Calculated properties

Crystal & Symmetry & Case & Functional & Result & experiment \\
\hline
trigonal Cu$_{2}$SbBr & P3m1, trigonal & - & PET-OMat-S (machine-learned potential) & min. optical phonon freq. at Γ (imag. as negative) 38.96 cm^-1 & - \\
CdI2-type magnesium iodide & - & +2.4% biaxial strain in (0001), no Poisson relaxation & CHGNet 0.3.0+D3(BJ) (machine-learned potential) & min. optical phonon freq. at Γ (imag. as negative) 44.43 cm^-1 & - \\
CuPt-ordered In$_{2}$PAs & R3m, rhombohedral & - & PET-OMat-S+D3(BJ) (machine-learned potential) & min. optical phonon freq. at Γ (imag. as negative) 43.55 cm^-1 & - \\
In2AlSb3 & I-4m2 & -0.5% biaxial strain in the (001) plane & PET-OMat-S (machine-learned potential) & min. optical phonon freq. at Γ (imag. as negative) 38.86 cm^-1 & - \\
Mg2HfZrO6 & P4/mmm & - & DFT-PBE & min. optical phonon freq. at Γ (imag. as negative) -252.8 cm^-1 & - \\
InGa2N3 & Imm2 & - & DFT-PBEsol & min. optical phonon freq. at Γ (imag. as negative) 125.5 cm^-1 & - \\
orthorhombic SnSiO$_{4}$ & Cmmm, orthorhombic & same cell size and shape as SnGeO$_{4}$ & rev-vdW-DF2 & min. optical phonon freq. at Γ (imag. as negative) 131.3 cm^-1 & - \\
wurtzite ZnS & P63mc & - & DFT (r2SCAN) & min. optical phonon freq. at Γ (imag. as negative) 73.30 cm^-1 & - \\
rhombohedral magnesium silicon arsenide & R$\bar{3}$m, rhombohedral & ε$_{biax}$ = +1% in the (0001) plane & MACE-MPA-0 (machine-learned potential) & min. optical phonon freq. at Γ (imag. as negative) 118.2 cm^-1 & - \\
In4PAs3 & R3m & - & PET-OMat-S (machine-learned potential) & min. optical phonon freq. at Γ (imag. as negative) 36.14 cm^-1 & - \\
monoclinic CdHgZn$_{2}$S$_{4}$ & Cm, monoclinic & - & DFT-PBEsol & min. optical phonon freq. at Γ (imag. as negative) 29.53 cm^-1 & - \\
Ti$_{4}$AlN$_{3}$ MAX phase & - & - & PET-MAD-S 1.6 (machine-learned potential) & min. optical phonon freq. at Γ (imag. as negative) 70.26 cm^-1 & - \\
trigonal InAuSb$_{2}$ & P3m1, trigonal & - & PET-OMat-S (machine-learned potential) & min. optical phonon freq. at Γ (imag. as negative) 38.21 cm^-1 & - \\
magnesite (magnesium carbonate) & - & 5 GPa & MACE-MPA-0 (machine-learned potential) & min. optical phonon freq. at Γ (imag. as negative) 211.0 cm^-1 & - \\
tetragonal HfZr$_{2}$TiO$_{8}$ & I$\bar{4}$2m, tetragonal & - & DFT (r2SCAN) & min. optical phonon freq. at Γ (imag. as negative) 105.2 cm^-1 & - \\
BaSrTi2O6 & Amm2 & - & DFT-PBEsol & min. optical phonon freq. at Γ (imag. as negative) -47.09 cm^-1 & - \\
hexagonal Ga$_{2}$SeS & P6$_{3}$mc, hexagonal & ε$_{biax}$ = -0.75% in the (0001) plane & PBE+D3(BJ) & min. optical phonon freq. at Γ (imag. as negative) 21.28 cm^-1; one-third of the trace of the high-frequency dielectric tensor 7.156; direction-averaged n(0) 2.675 & unstrained Ga2SeS (alloy, P63/mmc): electronic permittivity 6.21 (single-oscillator fit of optical refractive index) \\
tetragonal CdZnS$_{2}$ & P$\bar{4}$m2, tetragonal & -4.5% uniaxial strain parallel to [100] & DFT (r2SCAN) & min. optical phonon freq. at Γ (imag. as negative) 68.13 cm^-1 & - \\
rhombohedral Al$_{5}$PAsSb$_{3}$ & R3m, rhombohedral & - & PET-OMat-S (machine-learned potential) & min. optical phonon freq. at Γ (imag. as negative) 39.98 cm^-1 & - \\
rhombohedral C$_{5}$SiN$_{8}$ & R$\bar{3}$m, rhombohedral & - & MACE-MPA-0+D3(BJ) (machine-learned potential) & min. optical phonon freq. at Γ (imag. as negative) -844.8 cm^-1 & - \\
rock-salt lanthanum phosphide & Fm$\bar{3}$m, cubic & +3% biaxial strain in (001), no Poisson relaxation & PET-OMAD-S (machine-learned potential) & min. optical phonon freq. at Γ (imag. as negative) 105.4 cm^-1 & - \\
cubic YHF & F$\bar{4}$3m, cubic & 4 GPa & MACE-MPA-0 (machine-learned potential) & min. optical phonon freq. at Γ (imag. as negative) 194.9 cm^-1 & - \\
alpha-quartz silica & - & - & PET-OMAD-S (machine-learned potential) & min. optical phonon freq. at Γ (imag. as negative) 123.1 cm^-1 & - \\
hexagonal lanthanum iodide & P6$_{3}$/m, hexagonal & - & revPBE+D3 & min. optical phonon freq. at Γ (imag. as negative) 54.57 cm^-1 & - \\